Simulation summary

When BeB2C2 (space group Pm) is calculated with r2SCAN, the heat of formation is -0.13 eV per atom.

When hexagonal HfCo2 (space group P63/mmc) is calculated with r2SCAN, the heat of formation is -0.25 eV per atom. In experiments on HfCo2 (Fd-3m), the formation enthalpy is -118.2 kJ/mol (298 K, direct synthesis calorimetry).